Computed values

| compound | space group | system | method | remark | result | measured |
|---|---|---|---|---|---|---|
| β-Si3N4 | P6_3/m, hexagonal | oxygen at the nitrogen position (ON) (site 1 of 2), site fraction 1/16 | DFT-PBE | - | a 7.620 angstrom; c lattice constant 2.981 angstrom; average distance from the dopant site to its 3 nearest neighbors 1.818 angstrom; volumetric strain based on volume per atom 0.809 % | - |
| Ga4Al2Tl6S3Se9 | Cm, monoclinic | - | PBE+D3(BJ) | doubtful: the gap is so narrow that the bands may be inverted | hole effective mass (harmonic mean over directions) 0.230 mₑ | - |
| TaNb2Al9 | Immm | (001) surface, 5.7 Å film | DFT (r2SCAN) | - | density of states within about 0.2 eV of the Fermi energy 0.576 states/eV per atom | - |
| δ-HfN | - | (001) face, thickness t = 6.8 Å | optB88-vdW | doubtful: it includes the strain energy of another functional's geometry | surface energy σ 1.84 J/m^2 | - |
| delta-Al3Pd2 | - | (0001) face, thickness t = 20.9 Å | DFT-PBEsol | - | vacuum work function 4.28 eV | - |
| NbHf2VO8 | I-4, tetragonal | - | rev-vdW-DF2 | - | highest spin moment of any atom 1.762 μB | - |
| Ni6As2P | P-6 | - | DFT-PBEsol | - | ρ_calc 8.376 g/cm³; average nearest-neighbor distance 2.269 angstrom; a 5.952 angstrom; c lattice constant 3.445 angstrom; average distance from P to its 9 nearest neighbors 2.303 angstrom; average distance from As to its 9 nearest neighbors 2.437 angstrom | - |
| AlInPAs | Pmm2, orthorhombic | lead at the indium position (PbIn), 25% Pb-doped | DFT-PBEsol | - | theoretical E_LUMO − E_HOMO 0.000 eV | - |
| ZnCd2MgS4 | P3m1, trigonal | (11-20) face, thickness t = 10.0 Å | HSE06@PBE | - | electron affinity (EA) 3.60 eV | - |
| YScInN3 | - | (010) film, about 7 Å thick (on the ordered crystal's own axes), with Al for the outermost Y | WC | - | electron affinity (EA) 3.90 eV | - |
| CuAl2-type Sn2Fe | - | (101) face, thickness t = 8.1 Å | DFT-PBEsol | not the ground state | average nearest-neighbor distance 2.573 angstrom; film thickness measured between the outermost atomic centers 6.797 angstrom; minimum nearest-neighbour distance 2.449 angstrom | - |
| Ga4InP3As2 | Cm, monoclinic | neutral gallium vacancy (VGa) (site 3 of 4), 30-atom cell, chemical potentials of the pure elements | DFT-PBE | doubtful | formation energy E_f 3.14 eV | - |
| Zn6CdMgO8 | Cm, monoclinic | - | mBJ | - | hole effective mass (harmonic mean over directions) 1.175 mₑ | - |
| GaInCdO4 | Imma, orthorhombic | neutral cadmium-on-indium antisite defect (CdIn), supercell size: 28 atoms | DFT-PBE | - | average nearest-neighbor outward relaxation at the defect site 0.069 angstrom; displacement d_max of the most displaced host atom 0.082 angstrom | - |
| geversite (PtSb2) | - | - | PET-MAD-S 1.6 (machine-learned potential) | - | ΔEf -0.52 eV per atom | formation enthalpy -159.6 kJ/mol (powder, high-temperature direct synthesis calorimetry) |
| Cd3Nb | - | slab cut parallel to the (111) plane, ≈12-Å-thick layer | DFT-PBE | - | density of states within about 0.2 eV of the Fermi energy 1.058 states/eV per atom | - |